Y₂Au₅Zn₅ in Pmmm was studied in DFT-r2SCAN, where its volume equals 18.2 Å³ per atom.

CrPt2Si3 in Pmc21 was studied in DFT-r2SCAN, where its volume equals 13.9 Å³ per atom.

Within r2SCAN+rVV10, FrRaNbSe₄ in P2₁/m is found to have a volume of 36.2 Å³ per atom.

Within DFT-r2SCAN, YPd₅Ga₂ in Immm is found to have a volume of 17.0 Å³ per atom.

La3RuCu in C2/m was studied in DFT-r2SCAN, where its volume equals 26.8 Å³ per atom.

CaYNi₂ in Amm2 was studied in DFT-r2SCAN, where its volume equals 20.8 Å³ per atom.

Ca₄Au₃Zn in Pmm2 was studied in DFT-r2SCAN, where its volume equals 25.4 Å³ per atom.

Within r2SCAN+rVV10, Fr2AuBr7 in I4/mmm is found to have a volume of 36.3 Å³ per atom.

Within DFT-r2SCAN, Sr2AgIn4Ga3 in P-4m2 is found to have a volume of 24.9 Å³ per atom.

C₁₆H₃₆N₄NiO₄P₂S₄ in P1̄ was studied in r2SCAN+rVV10, where its volume equals 9.8 Å³ per atom.

Within DFT-r2SCAN, Ta₆CrRh in I4/mmm is found to have a volume of 16.6 Å³ per atom.

Y₂AgSn₃ in Fmmm was studied in DFT-r2SCAN, where its volume equals 24.9 Å³ per atom.

K₃Ti₂Cl₉ in Cmc2₁ was studied in r2SCAN+U+rVV10, where its volume equals 25.9 Å³ per atom.

TiAs₂Te₆ in C2/m was studied in r2SCAN+rVV10, where its volume equals 28.1 Å³ per atom.

Nd₂Mo₄O₁₅ in P1̄ was studied in DFT-r2SCAN, where its volume equals 15.4 Å³ per atom. When it is measured, the volume is 15.33 Å³/atom (293 K, diffraction).

PuICl in P3m1 was studied in r2SCAN+rVV10, where its volume equals 32.8 Å³ per atom.